We ran HSEsol on a nanosheet of O$_4$PbSn$_3$ in Amm2, orthorhombic (2 layers) and found that its calculated band gap is 1.65 eV.
When the (10$\bar{1}$0) facet of hafnium monosilicide in P6$_3$/mmc, hexagonal (12.9 Å film) is calculated with DFT-PBEsol, the density of states within about 0.2 eV of the Fermi level is 0.273 states/eV per atom.
When a nanosheet of indium monosulfide is calculated with DFT-PBE, the ionization energy is 6.39 eV.
We ran rev-vdW-DF2 on P$_\text{Se}$ in MoSe$_2$Te$_2$W in P$\bar{6}$m2, hexagonal (1 in 8) and found that its lattice constant a is 3.423 Å, its lattice constant c is 13.31 Å, its mean distance from the doped site to its 3 nearest neighbours is 2.440 Å and its change in volume per atom is -1.515 %.
We ran r2SCAN+D3(BJ) on a nanosheet of In$_2$SSe in P6$_3$mc, hexagonal (2 layers) (remark: doubtful) and found that its electron affinity is 4.65 eV.
We ran DFT-r2SCAN on a neutral O interstitial in orthorhombic PtSi in Pnma (32-atom cell, Pt-rich) (remark: doubtful: it includes the strain energy of another functional's geometry) and found that its defect formation energy is -0.23 eV.
When InGa2Bi3 in P3m1 is calculated with DFT-PBEsol, the density of states within about 0.4 eV of the Fermi level is 0.156 states/eV per atom.
We ran DFT-PBE on CuNiTe$_2$ in P$\bar{3}$m1, trigonal and found that its energy of formation is -0.10 eV/atom.
When InO$_3$Sc in Pna2$_1$, orthorhombic is calculated with SCAN, the volume is 11.8 Å³/atom.
We ran DFT-PBE on a sheet of Pb2Sn2SO3 and found that its mean distance to the nearest neighbour is 2.223 Å, its height between the outermost atoms is 2.724 Å, its lattice constant a is 5.772 Å, its lattice constant b is 6.346 Å, its mean distance from O to its 4 nearest neighbours is 2.370 Å and its mean distance from S to its 4 nearest neighbours is 2.720 Å.
When Vac$_\text{Se}^{0}$ (site 1 of 3) in LiSe$_6$Ti$_3$ in P$\bar{3}$m1, trigonal (30-atom cell) is calculated with r2SCAN+rVV10, the density of states within about 0.4 eV of the Fermi level is 0.501 states/eV per atom.
When the (11$\bar{2}$0) facet of AlAsInSb in R3m, rhombohedral (8.7 Å film) is calculated with DFT-PBE, the electron affinity is 3.97 eV.
We ran r2SCAN+rVV10 on the (010) facet of AlGa$_3$N$_3$P in Cm, monoclinic (6.7 Å film) and found that its surface energy is 1.11 J/m2.
We ran DFT-PBE on TaPO5 in P4/nmm and found that its shear modulus (Hill average) is 66.11 GPa, its Young's modulus (Hill average) is 167.4 GPa, its elastic constant C11 is 335.3 GPa, its elastic constant C12 is 54.22 GPa, its elastic constant C13 is 65.30 GPa and its elastic constant C33 is 130.7 GPa.
When the (110) facet of barium tungstate in I4$_1$/amd, tetragonal (11.3 Å film) is calculated with HSE06@PBE, the calculated smallest direct gap is 6.025 eV.
When SnGe in Pmma is calculated with DFT-r2SCAN, the lattice constant a is 4.310 Å, the lattice constant b is 4.338 Å, the lattice constant c is 6.177 Å, the density is 5.502 g/cm³, the mean distance to the nearest neighbour is 2.599 Å and the mean distance from Sn to its 4 nearest neighbours is 2.720 Å.
We ran DFT-PBEsol on Vac$_\text{Hf}^{0}$ in CHfN$_2$Zr$_2$ in P3m1, trigonal (24-atom cell) and found that its density of states within about 0.4 eV of the Fermi level is 0.189 states/eV per atom.
When a neutral W vacancy in WRuN in P4/nmm (24-atom cell) is calculated with revTPSS, the density of states within about 0.4 eV of the Fermi level is 0.519 states/eV per atom.
When NbO$_{14}$TaY$_6$ in C2/m, monoclinic is calculated with DFT-r2SCAN (remark: doubtful: it includes the strain energy of another functional's geometry), the energy of mixing from Y3TaO7 and Y3NbO7 in the Cmcm structure is 0.020 meV/atom.
We ran rev-vdW-DF2 on BiS$_6$Sb$_3$ in Cm, monoclinic and found that its lattice constant a is 6.825 Å, its lattice constant b is 3.937 Å, its lattice constant c is 18.55 Å, its density is 5.145 g/cm³, its mean distance to the nearest neighbour is 2.736 Å and its mean distance from S to its 3 nearest neighbours is 2.765 Å.
We ran DFT-r2SCAN on Ge$_\text{Ti}^{0}$ in GeSiTi$_2$ in P2/m, monoclinic (under +1.5% of biaxial strain in the (001) plane (on the ordered crystal's own axes), 24-atom cell, from the pure elements) and found that its defect formation energy is 2.02 eV.
We ran DFT-PBEsol on the (110) facet of As$_2$Ga$_2$ScTa in F222, orthorhombic (4.4 Å film) and found that its work function is 4.19 eV.
We ran DFT-PBEsol on the (10-10) surface of AgZn2 in P63/mmc (13.1 Å film) and found that its work function is 4.42 eV.
We ran PW91 on Mn$_\text{Ag}$ in AgIn$_3$ in P6$_3$/mmc, hexagonal (1 in 6) and found that its density of states within about 0.4 eV of the Fermi level is 0.456 states/eV per atom, its spin polarisation near the Fermi level is -12.13 %, its net spin moment of the cell is 3.702 μB and its largest spin moment on one atom is 3.934 μB.
When the (001) surface of MnP-type IrSi in Pnma (6.3 Å film) is calculated with DFT-PBE (remark: doubtful: it includes the strain energy of another functional's geometry), the surface energy is 2.11 J/m2.
When the (100) surface of WMoGe2Si2 in C2/m (8.1 Å film) is calculated with DFT-PBE, the mean distance to the nearest neighbour is 2.598 Å, the distance between the film's outermost nuclei is 6.921 Å and the shortest distance between two atoms is 2.529 Å.
We ran DFT-r2SCAN on a nanosheet of MoNbReS$_6$ and found that its lattice constant a is 3.203 Å, its lattice constant b is 16.64 Å and its height between the outermost atoms is 3.170 Å.
When InN$_4$Sc$_3$ in Pmmm, orthorhombic is calculated with DFT-r2SCAN, the volume is 11.7 Å³/atom.
We ran DFT-r2SCAN on Sb$_\text{As}^{0}$ (site 3 of 5) in As$_5$Ga$_6$Sb in P1, triclinic (24-atom cell) and found that its mean outward shift of the defect site's first shell of neighbours is 0.110 Å and its largest shift of a host atom is 0.132 Å.
We ran DFT-PBEsol on Vac$_\text{S}^{0}$ in a sheet of HfSTe (36-atom cell) and found that its height between the outermost atoms is 3.432 Å, its mean outward shift of the defect site's first shell of neighbours is 0.437 Å and its largest shift of a host atom is 0.437 Å.
We ran PET-MAD-S 1.6 (machine-learned potential) on RuSiZr in P$\bar{6}$2m, hexagonal and found that its volume is 15.8 Å³/atom. Experimentally, it has a volume of 15.78 Å³/atom (diffraction).
We ran r2SCAN+rVV10 on the (100) facet of MoN$_2$W in Imm2, orthorhombic (8.6 Å film) and found that its work function is 4.53 eV.